crystal & symmetry & system & method & remark & result & experiment \\
\hline
CsHSe & #11 & - & r2SCAN & - & hole effective mass (harmonic mean over directions) 1.038 m_e & - \\
LiMgNaSe4Zr & #10 & ε_[100] = -1%, uniaxial & AK13 & - & hole effective mass (harmonic mean over directions) 0.629 m_e & - \\
Al2Cu4InS4ScSe4 & #5 & - & PBEsol & - & hole effective mass (harmonic mean over directions) 0.451 m_e & - \\
BrCsF2 & #166 & - & SCAN & doubtful: it relaxed to a cell whose proportions differ from the given one's by over 8% & hole effective mass (harmonic mean over directions) 3.454 m_e & - \\
GdO4V & #141 & - & PBEsol & doubtful & hole effective mass (harmonic mean over directions) 5.366 m_e & - \\
AlGaSb2 & #25 & - & LDA & - & hole effective mass (harmonic mean over directions) 0.088 m_e & - \\
hexagonal Bi2Ge2Te5 & - & biaxial ε∥ = -2.4%, (0001) plane & rev-vdW-DF2 & - & hole effective mass (harmonic mean over directions) 0.093 m_e; strain energy Es 8.687 meV/atom; mean in-plane stress (negative in compression) -1.877 GPa & - \\
C3H12GaN & #160 & - & vdW-DF3-opt1 & - & hole effective mass (harmonic mean over directions) 1.819 m_e & - \\
C5H4N2O3Se2 & P-1 & - & optB88-vdW & doubtful & hole effective mass (harmonic mean over directions) 2.526 m_e & - \\
BrI2K3 & #44 & - & r2SCAN & doubtful & hole effective mass (harmonic mean over directions) 5.172 m_e & - \\
AuCaGeNaS4 & #5 & biaxial ε∥ = -1.5%, (010) plane & mBEEF & - & hole effective mass (harmonic mean over directions) 0.985 m_e & - \\
C22H32S4 & #2 & - & PBEsol+D3(BJ) & - & hole effective mass (harmonic mean over directions) 1.966 m_e & - \\
Ge2HfN8Si3 & #6 & - & SCAN & doubtful & hole effective mass (harmonic mean over directions) 1.425 m_e & - \\
AgGaTe2 & #122 & biaxial ε∥ = +0.5%, (001) plane & LDA & doubtful: the gap is so narrow that the bands may be inverted & hole effective mass (harmonic mean over directions) 0.062 m_e & - \\
KSe2Yb & #194 & - & PBEsol & 4f levels left out & hole effective mass (harmonic mean over directions) 0.456 m_e; polycrystalline shear modulus in the Voigt-Reuss-Hill approximation 25.93 GPa; modulus of elasticity (Hill average) 64.32 GPa; C11 80.13 GPa; C12 25.77 GPa & - \\
Ba2BiLi2P & #187 & - & WC & - & hole effective mass (harmonic mean over directions) 0.228 m_e & - \\
corundum-type Mg4O9Ta2 & - & pressurized to 3 GPa & PBEsol & doubtful & hole effective mass (harmonic mean over directions) 2.658 m_e & - \\
PbZnTe2 & R3m & -2% biaxial strain in the (0001) plane & rVV10 & - & hole effective mass (harmonic mean over directions) 0.339 m_e; strain energy Es 5.549 meV/atom; mean in-plane stress (negative in compression) -1.284 GPa & - \\
CsNbO4Rb2 & #121 & - & TASK & doubtful & hole effective mass (harmonic mean over directions) 7.221 m_e & - \\
O6SrV2 & #162 & - & r2SCAN & - & hole effective mass (harmonic mean over directions) 1.151 m_e & - \\
Ba2MnS3 & #62 & at the lattice parameters of Ba2ZnS3 & r2SCAN+rVV10 & - & hole effective mass (harmonic mean over directions) 0.796 m_e; maximum local spin moment 4.060 μ_B & unstrained Ba2MnS3 (orthorhombic Pnma): ordered moment 3.38 μB (single crystal, for Mn, 4 K, single-crystal neutron diffraction) \\
Mg2HgZnSeTe3 & P1 & - & PBEsol & - & hole effective mass (harmonic mean over directions) 0.230 m_e; configurational energy (Pmm2 ordering taken as zero) -11.39 meV/atom & - \\
Pb3S4Zn & #166 & - & r2SCAN & - & hole effective mass (harmonic mean over directions) 0.206 m_e & - \\
CuNaS & #63 & - & r2SCAN & - & hole effective mass (harmonic mean over directions) 0.296 m_e & - \\